Simulation summary

NaSnH [P2₁/m, no. 11]
functional: vdW-DF
ΔH_f: -0.2 eV/atom

B19 TiAu, -1.5% uniaxial deformation along [010]
functional: PBEsol+SOC
remark: doubtful: the result may owe much to the strain of another method's geometry
largest atomic spin magnetic moment: 0.623 μ_B
expt.: unstrained TiAu (orthorhombic Pmma): ordered moment 0.15 μB (for Ti, neutron diffraction)